DFT results

Compound; Symmetry; System; Method; Result; experiment
Al6CoRhRu4; P4mm, #99; +2.25% biaxial strain parallel to (001); PBEsol; "E_strained − E_unstrained 14.76 meV per atom; average in-plane stress (σxx + σyy)/2 (tensile > 0) 7.953 GPa"; -
VInP2Cl2; Pm, #6; +1% biaxial strain parallel to (100); revPBE; maximum local spin moment 1.730 μ_B; -
trimagnesium diphosphide (Mg3P2); Pn-3m, #224; +1.5% biaxial strain parallel to (111); SevenNet-0 (machine-learned potential); atomic volume 22.6 Å^3/atom; unstrained Mg3P2 (Pn-3m): volume = 20.75 Å³/atom (diffraction)
silver hydrogen difluoride (AgHF2); R-3m, #166; at 8 gigapascals; PBEsol; ε(0) 9.1; -